DFT results

Compound	Symmetry	Case	Theory	Remark	Result	experimental value
Sn3GeO8	R-3	-	GGA-PBE	-	volume per atom 10.9 Å³/atom	-
monoclinic MgZn3O4	Pm	-	LDA+U	-	volume per atom 11.5 Å³/atom	-
ZrTiO4	I-4m2	-1% biaxial strain in the (001) plane	GGA-PBE	without LO-TO splitting	highest optical phonon frequency at Γ 656 cm-1	unstrained ZrTiO4 (alloy, Pbcn): highest zone-centre phonon 799 cm⁻¹ (Raman spectroscopy)
CdZnGa4O8	F-43m	-	GGA-PBEsol	-	lowest Γ-point phonon frequency excluding acoustic modes (imaginary reported as negative) 125.8 cm-1; mean clamped-ion dielectric constant 4.388; orientationally averaged refractive index in the long-wavelength limit 2.095; refractive index difference ne − no 0.000	-